## magnesium monosulfide (P6<sub>3</sub>mc), (0001)-plane biaxial strain: -1.5%
HSE06@PBE results
calculated band gap: 4.55 eV

## MoO<sub>6</sub>W (C2/m)
DFT-PBE results
remark: doubtful: the gap is so narrow that the bands may be inverted
mean electron effective mass: 0.23 m_e

## BaO<sub>6</sub>PbSnTi (F-43m)
HSEsol results
calculated smallest direct gap: 4.253 eV

## CuPtTi (F-43m)
DFT-PBEsol results
volume: 15.9 Å³/atom

## orthorhombic NbPO5 (Pnma), +2% uniaxial strain along [100]
DFT-PBEsol results
volume: 14.7 Å³/atom
experiment: unstrained NbPO5 (Pnma): volume = 14.25 Å³/atom (diffraction)

## BaO<sub>6</sub>PbTi<sub>2</sub> (Pmm2)
DFT-PBEsol results
formation energy: -2.81 eV/atom

## GeSi5N8 (Pm), +3% uniaxial strain along [010], other dimensions held
PBE0@PBE results
calculated smallest direct gap: 5.996 eV

## Au<sub>3</sub>InS<sub>2</sub> (Pmma)
r2SCAN+D3(BJ) results
remark: doubtful: it includes the strain energy of another functional's geometry
formation energy: -0.05 eV/atom

## CuPb<sub>4</sub>S<sub>4</sub>Se<sub>4</sub> (R3m), (0001)-plane biaxial strain: -1.2%
DFT-PBE results
strain normal to the (0001) plane: 0.951 %

## Mo<sub>2</sub>SSe<sub>7</sub>W<sub>2</sub> (Cm), (100)-plane biaxial strain: +1.5%
PBE+D3(BJ) results
lattice constant a: 25.90 Å
lattice constant b: 3.310 Å
lattice constant c: 5.732 Å
density: 7.930 g/cm³
mean distance to the nearest neighbour: 2.507 Å
shortest distance from W to its first shell of neighbours: 2.419 Å

## GeO<sub>2</sub>Sn, atomically thin sheet, uniaxial Δa/a<sub>0</sub> = +1.2%, with a the shortest lattice vector
DFT-PBEsol results
ionization energy: 5.45 eV

## MoP2 (C2/m)
DFT-r2SCAN results
density of states within about 0.2 eV of the Fermi level: 0.222 states/eV per atom

## zirconium titanate (P-4m2), pressure: 10 GPa
DFT-PBE results
remark: doubtful
mean electron effective mass: 0.98 m_e

## GaN<sub>2</sub>Sc (C2/m), (001)-plane biaxial strain: +1%
DFT-PBE results
longest distance from Sc to its first shell of neighbours: 2.287 Å
strain normal to the (001) plane: -0.839 %

## C<sub>2</sub>ScTa (P6<sub>3</sub>/mmc)
PET-MAD-S 1.6 (machine-learned potential) results
remark: without LO-TO splitting
highest zone-center phonon frequency: 659 cm-1

## WMoS2Se2 (P-6m2), -3% biaxial strain in the (0001) plane
DFT (LDA) results
volume: 17.3 Å³/atom